Formula, Symmetry, System, Functional, Remark, Result, measured
triclinic BaCu₂SnS₃Se, No. 1, -, GW (G0W0@r2SCAN), -, calculated bandgap 1.69 eV, BaCu2SnS3Se (P31): band gap 1.8 eV
tetragonal Sc₂Hf₂O₅Se₂, No. 139, -, DFT-PBEsol, doubtful, average ε∞ 7.249; long-wavelength refractive index n∞ averaged over polarisation directions 2.692, -
cubic Na₂PdH₆, No. 225, under uniaxial strain of +3% in the [001] direction, DFT-PBEsol, -, static dielectric constant κ 7.7, -
KNa2PO3S, Cm, -1% biaxial strain in the (001) plane, DFT-PBEsol, -, "strain energy 0.502 meV per atom; average in-plane normal stress (+ tensile, − compressive) -0.496 GPa", -
monoclinic Pt₅Ga, No. 12, -, DFT-r2SCAN, -, calculated bandgap 0.00 eV, -
tetragonal BaMgBiF, No. 129, -, DFT-HSE06, -, calculated bandgap 1.53 eV, "band gap 0.9 eV (LaOAgS-type (1111) tetragonal, powder, diffuse reflectance)"
cubic Nb₃Rh, No. 225, -, DFT-PBEsol, -, calculated bandgap 0.00 eV, "Nb3Rh (A15, Pm-3n): band gap 0 eV (a metal, no gap)"
cubic AgCu, No. 221, fixed PdCu cell, optB88-vdW, -, "near-Fermi-level density of states (DOS, window half-width ≈ 0.2 eV) 0.272 states/eV per atom; mean magnitude of the group velocity on the Fermi surface 13.21 10⁵ m/s", -
orthorhombic ScAlRh₂, No. 71, -, DFT-HSE06, -, calculated bandgap 0.00 eV, -
rhombohedral RaSnF₆, No. 148, under an applied pressure of 3 GPa, LDA (VWN), -, calculated direct band gap 5.338 eV, -
SnPtS2Se2, Imm2, -, rev-vdW-DF2, -, calculated direct band gap 0.456 eV, -
H-phase Ti₂AlN, -, under biaxial strain of +0.5% in the (0001) plane, DFT (LDA), -, "near-Fermi-level density of states (DOS, window half-width ≈ 0.2 eV) 0.472 states/eV per atom", -
rhombohedral LiRhS₂, No. 166, -, PET-MAD-S 1.6 (machine-learned potential), -, arithmetic mean of the Voigt and Reuss shear moduli 34.01 GPa; Young's modulus (Voigt–Reuss–Hill average) 87.92 GPa; single-crystal elastic constant C11 157.8 GPa; single-crystal elastic constant C12 61.03 GPa; single-crystal elastic constant C13 47.27 GPa; single-crystal elastic constant C33 69.78 GPa, -
monoclinic HgPbSn₂Te₄, No. 10, -, DFT-r2SCAN, -, "⟨dNN⟩ (Hg site, 6-fold coordination) 3.170 Å", -
monoclinic Be₃ZnSeTe₃, No. 6, under biaxial strain of -2% in the (100) plane, DFT-HSE06, -, calculated bandgap 2.13 eV, -
orthorhombic ZnHg₄STe₄, No. 44, -, DFT-r2SCAN, -, "density ρ 7.336 g/cm^3; mean nearest-neighbour distance 2.718 Å; unit cell dimension a 4.470 Å; cell parameter along the b axis 4.512 Å; c-axis lattice parameter 31.65 Å; ⟨dNN⟩ (Zn site, 4-fold coordination) 2.566 Å", -
trigonal BaInO₆I, No. 149, -, DFT-HSE06, -, frequency of the lowest Γ-point optical mode (negative values denote imaginary frequencies) 93.27 cm-1, -
Be3ZnSe4, P-43m, at 5 GPa, optB88-vdW, -, cell volume per atom 17.7 Å³/atom, -
monoclinic In₃AlAs₂SbP, No. 8, -, PET-OMAD-S (machine-learned potential), -, bulk modulus B 56 GPa, -
rhombohedral CaSnO₃, No. 148, -, r2SCAN+D3(BJ), -, average ε∞ 3.577; long-wavelength refractive index n∞ averaged over polarisation directions 1.891; optical birefringence (extraordinary minus ordinary) -0.084, -
monoclinic Y₅ScC₄, No. 12, -, DFT-r2SCAN, -, formation energy -0.49 eV atom⁻¹, -
monoclinic Ba₃CoO₆, No. 12, -, HSE12s, -, cell volume per atom 15.8 Å³/atom, -
tetragonal GaB₂N₂P, No. 119, under biaxial strain of -0.5% in the (110) plane, DFT-PBEsol, -, calculated bandgap 0.73 eV, -
hexagonal PbTe, No. 194, under uniaxial strain of +0.8% in the [11-20] direction, DFT-HSE06, -, average transverse strain -0.240 %, -